Computed values

crystal & symmetry & method & bulk modulus B0 [GPa] & expt. \\
\hline
calcium copper oxide CaCuO₂ & Cmcm & r2SCAN+U+rVV10 & 120 & CaCuO2 (P4/mmm): bulk modulus 96 GPa \\
ScTi₄C₄O & I4/mmm & r2SCAN meta-GGA & 235 & - \\